CaRhF6 (space group R-3m, rhombohedral) by AM05 (remark: doubtful: the smearing may have much effect on the result) -> spin polarization P close to the Fermi level -85.69 %, highest spin moment of any atom 0.569 μB
In2Ga2Al3Sb7 (space group R3m) by HSE -> calculated E_gap 0.70 eV
Ta3SnO8 (space group P2, monoclinic), using the V3SnO8 cell parameters by r²SCAN -> density of states within about 0.4 eV of the Fermi energy 0.224 states/eV per atom
HgBrI (space group Cmc21) by rev-vdW-DF2 -> calculated E_g (direct) 1.786 eV; vs experimental value: HgBrI (alloy, Cmc21): band gap 2.7 eV (approximate absorption edge from UV-vis diffuse reflectance)